| Formula | Space group | Case | Method | Remark | Result | expt. |
|---|---|---|---|---|---|---|
| C1 N4 Nb4 W1 | P6̄m2 | - | HSE06 | without LO-TO splitting | maximum zone-center phonon frequency (no LO-TO splitting) 695 cm⁻¹ | - |
| F3 K1 | R3̄m | - | PET-MAD-S 1.6 (machine-learned potential) | - | elastic constant C44 8.45 GPa; Poisson's ratio (Hill) 0.322; longitudinal wave velocity of the polycrystalline aggregate 4.062 km/s; speed of sound (shear waves, polycrystal) 2.082 km/s; θ_D from elastic constants 283.4 K | - |
| RhCuTe4 | P2/m | +0.8% uniaxial strain along [100] | HSE06 | - | mean atomic volume 26 Å³/atom | - |
| Ge1 Mo1 Si3 W1 | Amm2 | - | r2SCAN+SOC | - | average DOS within approximately ±0.2 eV of the Fermi level 0.078 states/eV per atom | - |
| Al2 Ca1 Zn1 | R3̄m | - | PBEsol | - | mean atomic volume 21 Å³/atom | - |
| KLi2BN2 | I4/mmm | - | r2SCAN | - | directionally averaged lattice thermal conductivity κ_L at 300 K 4.831 W/(m·K); lattice thermal conductivity κ_⊥ (normal to c) at 300 K 5.280 W/(m·K); average lattice thermal conductivity of the isotopically pure crystal at 300 K 4.876 W/(m·K) | - |
| Ti2V3Cr | R-3m | - | HSE12s | - | average DOS within approximately ±0.2 eV of the Fermi level 0.965 states/eV per atom | - |
| Ag1 Ca2 In1 Se4 | I4̄2m | - | M06-SX | - | calculated band gap 2.4 eV | - |
| Zn3WN4 | I-42m | - | HSE06 | - | calculated band gap 3.3 eV | Zn3WN4 (Pmn21): band gap = 4.0 eV (powder, diffuse reflectance) |
| In5P4Sb | I-4m2 | -1% biaxial strain in the (001) plane | BEEF-vdW | - | calculated band gap 0.0 eV | - |
| Al4Se3S2 | C2/m | - | PBEsol | without LO-TO splitting | maximum zone-center phonon frequency (no LO-TO splitting) 361 cm⁻¹ | - |
| Pb3 Si5 | R3m | - | MS-PBEl | - | mean atomic volume 27 Å³/atom | - |
| Co1 Pt1 Si4 | P4/mmm | P = 12 GPa | r2SCAN | - | mean atomic volume 13 Å³/atom | - |
| chromium tetraphosphide (CrP₄) | Immm | - | PBEsol+DMFT | - | largest lasting magnetic moment of any d shell in the paramagnetic regime 1.719 μ_B; max. instantaneous d moment 2.413 μ_B | - |
| TaNi6Sn | P4/mmm | +1% biaxial strain in the (110) plane | r2SCAN | - | average DOS within approximately ±0.2 eV of the Fermi level 0.568 states/eV per atom; E_strained − E_unstrained 2.986 meV atom⁻¹; mean in-plane normal stress in the tension-positive convention 3.761 GPa | - |
| I6 Sr2 Zn1 | C2/m | - | rVV10 | - | mean atomic volume 37 Å³/atom | - |